DFT results

hexagonal NiSe (P63/mmc) by PET-OMat-S (machine-learned potential) → volume per atom 15.4 Å³ per atom [expt.: volume = 15.51 Å³/atom (diffraction)]
CeYCu2Zn2P4 (Pm), 1 + 1 superlattice by DFT (LDA) → DOS near EF (about ±0.4 eV) 0.570 states/eV per atom, spin polarization ratio near the Fermi energy 66.96 %, highest spin moment of any atom 0.669 μ_B